Simulation summary

rocksalt BrLi [#225] (at 3 GPa) was studied in GW (G₀W₀@PBE), where its calculated smallest direct gap equals 7.571 eV. In the lab, BrLi (Fm-3m) at ambient pressure shows a band gap of 7.6 eV.
Within HSE06@PBE, triclinic ordered Hf0.25Zr0.75O2 [#1] (+1.5% uniaxial strain along [001]) is found to have a calculated smallest direct gap of 5.716 eV.